an optimally tuned hybrid (PBE-based, with a spin-orbit correction) run on trigonal Cs₄Rb₂MgV₂PoO₈ (space group P3̄m1) finished: calculated excess of the least direct gap over the band gap, by the optimally tuned hybrid = 0.00 eV
r²SCAN+U run on K3NaNi4Si4O14 (space group P312) finished: volume = 11.0 Å³ per atom
r²SCAN+rVV10 run on trigonal NaAgAl₂O₄ (space group P3̄m1), (011̄1) surface plane finished: surface energy = 1.31 J/m²
r²SCAN+rVV10 run on monoclinic TaS₃ (space group P2₁/m), (201) surface plane finished: surface energy = 0.26 J/m²
r²SCAN run on cubic Co₇Pt₂₄Si (space group Pm3̄m) finished: shear modulus = 90 GPa, Young's modulus = 240 GPa
r²SCAN run on orthorhombic CsSrRu₃RhAs₄ (space group Pmm2) finished: volume = 22.3 Å³ per atom
r²SCAN run on orthorhombic PbZrO₄ (space group Cmmm), neutral v_{O} center, O-rich chemical potentials finished: formation energy = 2.66 eV
HSE run on PbS2 (space group I4/mcm) finished: calculated least direct gap = 1.34 eV
r²SCAN run on tetragonal KAlSi (space group P4/nmm) finished: formation energy = -0.15 eV per atom
r²SCAN run on monoclinic MoAlSi (space group C2), (001) surface plane finished: work function = 4.08 eV
r²SCAN run on orthorhombic HfSi₂N₄ (space group Pnma) finished: formation energy = -1.21 eV per atom
HSE run on NaLi2Tl3Cu2In2S10 (space group C2) finished: calculated least direct gap = 1.13 eV, calculated band gap with spin-orbit coupling = 1.15 eV
HSE run on monoclinic TeO₃ (space group P2₁/m) finished: calculated least direct gap = 2.80 eV, calculated band gap with spin-orbit coupling = 2.80 eV, density = 5.89 g/cm³, energy above competing phases = 17 meV/atom; vs measured: TeO3 (VF3-type rhombohedral (phase I, beta-TeO3), R-3c): band gap = 3.25 eV (powder); TeO3 (α): density = 5.07 g/cm³
r²SCAN run on rhombohedral KScO₂ (space group R3̄m) finished: density = 3.53 g/cm³, energy above competing phases = -108 meV/atom, cohesive energy = 5.66 eV/atom; vs measured: density = 3.46 g/cm³ (α-NaFeO2 type, powder)
r²SCAN run on orthorhombic CaNd₂Os₃Si₉ (space group Fmm2), (011) surface plane finished: surface energy = 1.47 J/m²
G0W0 from r²SCAN (with r²SCAN's spin-orbit coupling added) run on triclinic Cs₈Hf₂Zr₂Ti₁₁GeO₃₅Te (space group P1) finished: calculated least direct gap by G0W0 with spin-orbit coupling = 5.07 eV, calculated excess of the least direct gap over the band gap by G0W0 with spin-orbit coupling = 0.01 eV
r²SCAN+U run on rhombohedral Ni₃Mn₃V₄O₁₆ (space group R32) finished: bulk modulus = 119 GPa
r²SCAN run on Zr9C6As4 (space group C2/m) finished: density = 6.62 g/cm³, energy above competing phases = 92 meV/atom, cohesive energy = 6.70 eV/atom, states at Fermi level = 0.27 per eV per atom
HSE run on tetragonal NdAlO₃ (space group I4/mcm) (remark: 4f levels left out) finished: calculated least direct gap = 4.76 eV, calculated band gap with spin-orbit coupling = 4.70 eV
r²SCAN+D4 run on rhombohedral YbGe₂As₂ (space group R3̄m) finished: formation energy = -0.48 eV per atom
r²SCAN run on monoclinic LiRu₁₆Zn₂Al (space group C2/m) finished: bulk modulus = 241 GPa
r²SCAN+U+rVV10 run on Cu4WO5 (space group I-4) finished: formation energy = -1.08 eV per atom
r²SCAN run on tetragonal CaPbW₂O₈ (space group I4̄) finished: formation energy = -2.47 eV per atom
r²SCAN run on monoclinic Ba₁₆OsW₇O₄₀ (space group Cm) finished: volume = 15.3 Å³ per atom
GGA-PBEsol run on C49 TiSi₂, (150) surface plane finished: work function = 4.44 eV; vs measured: TiSi2 (Fddd): work function = 3.95 eV
r²SCAN run on monoclinic CaIrO₃ (space group P2₁/m) finished: bulk modulus = 175 GPa; vs measured: CaIrO3 (Cmcm): bulk modulus = 181 GPa (single crystal, single-crystal compression to 8 GPa)
HSE run on orthorhombic LaLuO₃ finished: static dielectric constant = 32.2; vs measured: static permittivity = 22 (perovskite, single crystal)
r²SCAN run on monoclinic Ca₁₀VO₄(PO₄)₅F₂ (space group Pm), neutral Va_{O} center, O-rich chemical potentials finished: formation energy = 5.12 eV
r²SCAN run on hexagonal LaPt₄Hg (space group P6₃mc), (101̄0) surface plane finished: work function = 3.78 eV
the study of a defect (r²SCAN+rVV10, against HSE06's band edges, with one trapped carrier's self-interaction removed) run on orthorhombic SnP₂N₄ (space group Pna2₁), Si_{P} center finished: defect's formation energy in mid-gap, under the growth that favours it = 0.37 eV
r²SCAN run on Li4Ag5CuCd4In8Ga2S24 (space group P-4) finished: electronic permittivity by r2SCAN = 6.45
r²SCAN run on rhombohedral AuInO₂ (space group R3̄m) finished: magnetic moment = 0.00 μB per atom